Calculated properties

CdHg4S5 (R3m)
functional: GGA-PBEsol
average volume per atom: 25 A^3/atom

Cr1 N8 Ti7 (P3̄m1, trigonal)
functional: SevenNet-l3i5 (machine-learned potential)
frequency of the lowest Γ-point optical mode (negative values denote imaginary frequencies): 39.76 cm-1

Ge1 O3 Zn1 (C2/m, monoclinic)
functional: GGA-PBE
average nearest-neighbor distance at the 6-coordinate Ge site: 1.959 Å

hexagonal InGaO₃
functional: HSE
theoretical energy band gap: 3.2 eV
experiment: InGaO3 (β-Ga2O3 type, C2/m): band gap = 3.3 eV (approximate)

K3 O8 Ta1 (I4̄2m, tetragonal), (001) biaxial strain, ε = -0.75%
functional: GGA-PBEsol
electron effective mass: 1.49 mₑ

Hf1 Pt1 S4 (P2/m, monoclinic), +1.6% biaxial (001) strain at constant perpendicular cell length
functional: PBE+D3(BJ)
hole conductivity effective mass (directional harmonic mean): 0.608 mₑ
E_strain: 3.718 meV per atom
avg. in-plane stress (+ = tension): 1.806 GPa

C1 Ge1 Sn2 (P6₃mc, hexagonal), +2% biaxial (0001) strain at constant perpendicular cell length
functional: MACE-MPA-0 (machine-learned potential)
E_strain: 7.386 meV per atom
avg. in-plane stress (+ = tension): 2.519 GPa

Fe6 V7 (R3̄m, rhombohedral)
functional: GGA-PBEsol
density of states within about 0.4 eV of the Fermi energy: 1.300 states/eV per atom
near-EF spin polarization: -6.58 %
highest spin magnetic moment among all atomic sites: 0.874 Bohr magnetons

Na2BaSnO4 (P-6m2), on the lattice of Na2PbSnO4
functional: r²SCAN
density of states within about 0.2 eV of the Fermi energy: 0.102 states/eV per atom

cinnabar-type HgO (P3121)
functional: DFT-LDA
theoretical energy band gap: 1.1 eV
experiment: HgO (Pnma): band gap = 2.2 eV

Ba1 O8 Sc2 Si2 (P3̄, trigonal)
functional: SevenNet-l3i5 (machine-learned potential)
VRH shear modulus G: 23.17 GPa
isotropic Young's modulus in the Voigt–Reuss–Hill (VRH) scheme: 62.09 GPa
elastic stiffness c11: 102.2 GPa
elastic stiffness c12: 48.11 GPa
elastic stiffness c13: 46.98 GPa
elastic stiffness c33: 92.76 GPa

F4 K2 Ni1 (I4/mmm, tetragonal)
functional: PET-OMat-S (machine-learned potential)
average volume per atom: 16 A^3/atom
experiment: volume = 15.06 Å³/atom (diffraction)

C1 O3 Tl2 (C2/m, monoclinic), (010) biaxial strain, ε = +1.5%
functional: r²SCAN
unit-cell parameter a: 11.19 Å
cell length b: 5.465 Å
c lattice constant: 7.023 Å
density ρ: 7.364 g cm⁻³
⟨dNN⟩: 1.778 Å
shortest C nearest-neighbour distance: 1.294 Å
experiment: unstrained C1 O3 Tl2 (C2/m): density = 7.16 g/cm³

rock-salt GeS, under 10 GPa
functional: SCAN
average volume per atom: 17 A^3/atom
experiment: GeS (Pnma) at ambient pressure: volume = 20.48 Å³/atom (diffraction)

delafossite AgCrO₂
functional: GGA-PBEsol
total magnetic moment per atom: 0.8 μ_B/atom

wurtzite InSb (P63mc), +2.4% uniaxial strain along [1-100]
functional: GGA-PBE
frequency of the lowest Γ-point optical mode (negative values denote imaginary frequencies): 30.95 cm-1

Cl1 I1 Pb1 (F4̄3m, cubic)
functional: GGA-PBE
remark: doubtful: the cell is unstable against strain in DFT
elastic stiffness c11: 53.79 GPa
elastic stiffness c12: 17.65 GPa
elastic stiffness c44: -14.07 GPa

Si2 Ti1 Zr1 (P2₁/m, monoclinic), (100) biaxial strain, ε = +3%
functional: PW91
density of states within about 0.2 eV of the Fermi energy: 0.298 states/eV per atom

Al2 As1 In4 Sb5 (P3m1, trigonal)
functional: SevenNet-0 (machine-learned potential)
VRH shear modulus G: 12.91 GPa
isotropic Young's modulus in the Voigt–Reuss–Hill (VRH) scheme: 35.09 GPa
elastic stiffness c11: 55.98 GPa
elastic stiffness c12: 33.18 GPa
elastic stiffness c13: 31.94 GPa
elastic stiffness c33: 69.17 GPa

cubic K2ReBr6 (Fm-3m), +2% biaxial strain in the (111) plane
functional: optB86b-vdW
remark: not the ground state
theoretical energy band gap: 0.8 eV

macedonite (PbTiO₃)
functional: RPBE+U
remark: doubtful: it relaxed to a cell whose proportions differ from the given one's by over 8%
average volume per atom: 15 A^3/atom
experiment: volume = 12.66 Å³/atom (90 K, diffraction)

C1 O6 Si2 (C222, orthorhombic)
functional: DFT-LDA
remark: doubtful
hole conductivity effective mass (directional harmonic mean): 2.252 mₑ

Be2 Cd1 Hg1 S4 (P3m1, trigonal), ε_[0001] = +1.5%, uniaxial
functional: WC
theoretical energy band gap: 0.7 eV

Cu3 Sc1 Se3 (R3̄, rhombohedral)
functional: DFT-LDA
hole conductivity effective mass (directional harmonic mean): 0.261 mₑ